Computed values

Formula & Symmetry & System & Theory & Remark & Result & measured \\
\hline
cubic AlP & - & (110) biaxial strain, ε$_{∥}$ = +2.4%, ε$_{⊥}$ = 0 & PBEsol0 & - & calculated band gap 2.85 eV & unstrained AlP (F-43m): band gap = 2.45 eV (300 K, indirect absorption edge) \\
B33 HfPt & Cmcm & - & r2SCAN meta-GGA & - & density 16.73 g/cm³; mean distance to the nearest neighbour 2.730 Å; lattice constant a 3.374 Å; lattice constant b 10.31 Å; lattice constant c 4.265 Å; mean distance from the Pt site to its 11 nearest neighbours 2.926 Å & - \\
Ta4CN & P312 & - & DFT (PBE) & - & density of states within about 0.4 eV of the Fermi level 0.316 states/eV per atom & - \\
Zr$_{3}$HfO$_{8}$ & R$\bar{3}$m, rhombohedral & - & DFT (PBEsol) & - & density 7.456 g/cm³; mean distance to the nearest neighbour 2.183 Å; lattice constant a 3.575 Å; lattice constant c 35.03 Å; mean distance from the Hf site to its 8 nearest neighbours 2.178 Å & - \\
WMoO$_{6}$ & P4/mmm, tetragonal & - & WC & doubtful: it includes the strain energy of another functional's geometry & energy of formation -2.02 eV/atom & - \\
Ga$_{5}$AlAs$_{3}$Sb$_{3}$ & P3m1, trigonal & - & MACE-MPA-0 (machine-learned potential) & - & elastic constant C44 23.84 GPa; Poisson's ratio (Hill average) 0.283; Vickers hardness (empirical estimate) 4.166 GPa; longitudinal speed of sound in a polycrystal 4.260 km/s; transverse speed of sound in a polycrystal 2.345 km/s; elastic Debye temperature 260.6 K & - \\
BaSrTi2O6 & Amm2 & - & DFT (PBE) & - & calculated band gap 2.12 eV & Ba0.5Sr0.5TiO3 (alloy, Pm-3m): optical gap = 3.96 eV (film) \\
Ti$_{3}$Sn$_{3}$N$_{8}$ & P$\bar{6}$, hexagonal & - & DFT (PBE) & - & lowest optical phonon at the zone centre (negative if imaginary) 61.35 cm⁻¹; mean electronic relative permittivity 6.978 & - \\
Sr$_{2}$TiSnO$_{6}$ & P4/mmm, tetragonal & - & DFT (PBEsol) & - & energy of formation -2.75 eV/atom & - \\
Se & P3$_{1}$21, trigonal & +2% isotropic strain within the (0001) plane & PBE+D3(BJ) & - & lattice constant a 4.141 Å; lattice constant c 5.082 Å; density 5.214 g/cm³; mean distance to the nearest neighbour 2.435 Å; shortest distance from Se to its first shell of neighbours 2.435 Å; longest distance from Se to its first shell of neighbours 2.435 Å & unstrained Se (hexagonal, P3121): a = 4.35, c = 4.95 Å (X-ray diffraction); unstrained Se (metallic, P3121): density = 4.79 g/cm³ (298 K) \\
rock salt CdSe & - & - & r2SCAN meta-GGA & - & volume 23.1 Å³/atom & CdSe (P63mc): volume = 28.05 Å³/atom (diffraction) \\
Na$_{2}$LiS$_{3}$ & Amm2, orthorhombic & +2% isotropic strain within the (001) plane & DFT (PBE) & - & mean electron mass 0.37 m_e & - \\